DFT results

| Compound | Space group | Case | Theory | Ionisation energy [eV] | lab value |
|---|---|---|---|---|---|
| zirconium diselenide (ZrSe2) | R-3m | (0001) surface | r²SCAN+rVV10 | 5.96 | ZrSe2 (P-3m1): ionisation energy 6.12 eV (single crystal, (001) face, photoemission) |
| Bi1 O9 V3 (100) surface | C2/c | - | r²SCAN+rVV10 | 6.28 | - |
| Li1 S2 Sc1 (0001) surface | R-3m | - | r²SCAN | 4.41 | - |
| GdTaON2 | Pna21 | (010) surface | r²SCAN | 5.16 | - |
| AlBO3 | C2/c | (100) surface | r²SCAN | 7.15 | - |
| rubidium trimolybdate (Rb2Mo3O10) | C2/c | (110) surface | r²SCAN | 7.13 | - |
| Cs2 F6 K1 Tl1 (110) surface | Fm-3m | - | r²SCAN+rVV10 | 7.38 | - |
| Ge1 Ir1 Rh1 Te1 Zr2 (100) surface | Pmm2 | - | r²SCAN | 3.55 | - |
| B8 barium oxide (11-24) surface | - | - | r²SCAN | 3.11 | BaO (Fm-3m): ionisation energy 5 eV (photoemission threshold) |
| LiSrAlSb2 | P3m1 | (11-20) surface | r²SCAN | 3.97 | - |
| Ca1 Mn1 Sn1 (001) surface | P4/nmm | - | r²SCAN | 2.64 | - |
| Ga3 Li1 P4 Sn1 (11-20) surface | P6_3mc | - | r²SCAN+rVV10 | 5.00 | - |
| S4 Tl2 Zn3 (001) surface | Ibam | - | r²SCAN+rVV10 | 4.54 | - |
| Cd1 Hg1 Te2 (001) surface | P-4m2 | - | r²SCAN+rVV10 | 5.47 | - |
| Li5Ni4GaTi2O12 | C2 | (101) surface | r²SCAN | 4.98 | - |
| Co1 Cs1 Ni2 O6 (0001) surface | P-31m | spin polarization neglected | r²SCAN+U+rVV10 | 3.41 | - |
| thallium bismuth selenide (TlBiSe2) | Fd-3m | (100) surface | r²SCAN | 4.73 | - |
| Hg1 In2 Te4 (100) surface | P-42c | - | r²SCAN+rVV10 | 5.19 | - |
| BiZnAlSe4 | P4/nnc | (110) surface | r²SCAN+rVV10 | 5.33 | - |
| nickel dioxide (NiO2) | Fd-3m | (100) surface, spin polarization neglected | r²SCAN+U | 6.87 | - |
| K1 N11 Si6 Th2 (110) surface | P4bm | - | r²SCAN | 3.12 | - |
| Bi2 Pb12 Se15 (0001) surface | R-3m | - | r²SCAN+rVV10 | 5.50 | - |
| Cs2Pd3SnSe6 | R-3m | (0001) surface | r²SCAN+rVV10 | 3.26 | - |
| gallium nitride (GaN) | - | (10-10) surface | r²SCAN | 5.86 | GaN (P63mc): ionisation energy 7.5 eV (p-type; sum of electron affinity and band gap) |